DFT results

When a substitutional lithium impurity at the magnesium site (LiMg) in MgTaRuIr (F-43m, #216) (1 in 8) is calculated with MS-B86bl (remark: doubtful), the substitution energy is 0.4 eV.

We ran r2SCAN meta-GGA on Li₂ScSbS₄ (P2/m, #10) and found that its volume per atom is 19 Å³/atom.

When the (11-20) Ga₄NP₂Sb surface (P3m1, #156) (7.6 Å film) is calculated with DFT (PBEsol), the ionization potential is 4.9 eV.

When a (110)-cut slab of Ca₃Ga₄Si₂ (about 8 Å thick (on the ordered crystal's own axes), with Li for the outermost Ca) is calculated with vdW-DF-C09, the electron work function is 3.8 eV.

We ran HSE06 hybrid DFT on InGa4Al3Sb8 (R3m) and found that its calculated largest spacing between adjacent energy levels near the Fermi level is 0.761 eV and its calculated occupied-unoccupied gap is 0.761 eV.

We ran DFT (PBEsol) on a neutral Hg vacancy (site 1 of 2) in CdHgZnSe3 (P3m1) (36-atom cell, from the pure elements) and found that its formation enthalpy is 2.0 eV.

We ran r2SCAN meta-GGA on a substitutional scandium impurity at the zirconium site (ScZr) (3-fold site) in Zr₃AlC₂ MAX phase (4.17% Sc) and found that its average DOS within approximately ±0.4 eV of the Fermi level is 0.282 states/eV per atom.

When Cu₃Ag₆Pd₃Sn₄ (Cm, #8) is calculated with BLYP, the average DOS within approximately ±0.4 eV of the Fermi level is 0.330 states/eV per atom.

When a (100)-cut slab of MoAl (about 8 Å thick, with Si for the outermost Al) is calculated with v2-sregTM, the average DOS within approximately ±0.2 eV of the Fermi level is 0.750 states/eV per atom.

Experiment gives In (I4/mmm) a volume of 26.14 Å³/atom (diffraction). When In (I4/mmm, #139) is calculated with r2SCAN+D3(BJ), the volume per atom is 26 Å³/atom.

We ran r2SCAN meta-GGA on a neutral Ni-on-Zn antisite in LaNi4Zn2 (I4/mmm) (28-atom cell) and found that its mean outward NN displacement Δr around the defect is -0.061 Å and its maximum atomic displacement in the host lattice is 0.085 Å.

We ran AM05 on cubic Rb₂TiF₆ (Fm-3m, #225) and found that its calculated largest spacing between adjacent energy levels near the Fermi level is 5.114 eV and its calculated occupied-unoccupied gap is 5.114 eV.